- MnRh2Al3 in P4/mmm, +1% biaxial strain in the (110) plane: MS1 magnetic moment 0.29 μB/atom
- MnFeNiGa in F-43m, at 5 GPa: PBEsol+SOC magnetic moment 1.00 μB/atom [experiment: MnFeNiGa (F-43m) at ambient pressure: saturation moment per atom = 0.8625 μB (5 K, SQUID magnetometry)]
- HfMn2Pt9 in P-3m1: r²SCAN magnetic moment 0.79 μB/atom
- Mo2TiTe6 in R-3, on the lattice of Hf2TiTe6: LDA magnetic moment 0.00 μB/atom
- Nd2BiO2 in I4/mmm: PBEsol magnetic moment 1.23 μB/atom
- MnGa12 in Im-3: HSE06 magnetic moment 0.27 μB/atom
- diiron silicide in P-3m1, +1% biaxial strain in the (0001) plane: HISS magnetic moment 1.69 μB/atom
- FeC2N2Se2 in C2/m: r²SCAN (remark: not the ground state) magnetic moment 0.57 μB/atom
- Mo2O2IBr3 in P1: HSE06 (remark: doubtful) magnetic moment 0.35 μB/atom
- Rb2VCl3F in Immm, +2.4% uniaxial strain along [001]: LDA (remark: not the ground state) magnetic moment 0.43 μB/atom
- zinc-blende manganese telluride: HSE06 magnetic moment 2.50 μB/atom
- Na2MnSnS4 in I-4, +3% biaxial strain in the (001) plane: LDA magnetic moment 0.00 μB/atom
- V2Zn5Fe in C222: r²SCAN (remark: doubtful: two programs disagree under PBEsol) magnetic moment 0.56 μB/atom
- V2Pd5Rh in I4/mmm: r²SCAN (remark: doubtful) magnetic moment 0.22 μB/atom
- MnCo3Ga4 in P4/mmm, +3% uniaxial strain along [001]: LDA (VWN) magnetic moment 0.29 μB/atom
- BaIrSiO6 in P312, +1% uniaxial strain along [11-20]: vdW-DF-C09 magnetic moment 0.14 μB/atom